Calculations on HfGeS₃Se in P3m1 with PET-MAD-S 1.6+D3(BJ) (machine-learned potential) yield a minimum optical phonon frequency ω_min at the Γ point (imaginary modes negative) of 23.04 cm-1. Calculations on Zn₄Te₃S in P-43m (-0.8% (001) biaxial strain) with DFT (PBEsol) (remark: without LO-TO splitting) yield a highest Γ-point phonon frequency of 264 cm-1. With DFT (PBEsol), we obtain for KGaSe₂ in I-42d a minimum optical phonon frequency ω_min at the Γ point (imaginary modes negative) of 44.80 cm-1, a direction-averaged optical dielectric constant of 5.551 and a n_avg (long-wavelength limit, mean over directions) of 2.356. Calculations on Rb2Fe6O7 in Pnnm with DFT (r2SCAN) yield a largest single-site spin moment (m_max) of 3.560 μ_B. With DFT (PBE), we obtain for GaScBN₃ in P3m1 a ρ of 4.317 g/cm³, an average distance from each atom to its closest neighbor of 1.792 Å, a cell length a of 3.111 Å, a lattice parameter c of 7.688 Å and a mean Sc-site bond distance (CN = 4) of 2.036 Å. With PET-OMat-S (machine-learned potential), we obtain for TaVSe₅ in Pm (external pressure of 2 GPa) a volume of 24 Å3/atom. Calculations on In₈TeSSe₆ in Cm (+1.6% (100) biaxial strain) with DFT (r2SCAN) yield a harmonic average of the effective mass of holes over crystal directions of 0.185 m₀. With GFN1-xTB (tight binding), we obtain for SnGe in R-3m (+2.25% axial strain in the [11-20] direction) an E_strained − E_unstrained of 2.571 meV per atom and an applied uniaxial stress (σ > 0 for tension) of 1.296 GPa. Calculations on a nanosheet of LuLaTe₆ (in-plane ε_xx = ε_yy = +0.75%) with DFT (PBE) (remark: doubtful) yield a workfunction of 5.0 eV. Calculations on MgZn₅O₆ in Cm (-1.6% (001) biaxial strain) with DFT (r2SCAN) yield a calculated E_g^dir of 1.521 eV. With SCAN, we obtain for cubic barium titanate (-1.2% (001) biaxial strain) a volume of 13 Å3/atom. In the lab, unstrained BaTiO3 (Pm-3m) shows a volume of 13.14 Å³/atom (298 K, diffraction). With PW91, we obtain for YHfCoNi in Pmc2₁ a calculated E_g of 0.0 eV.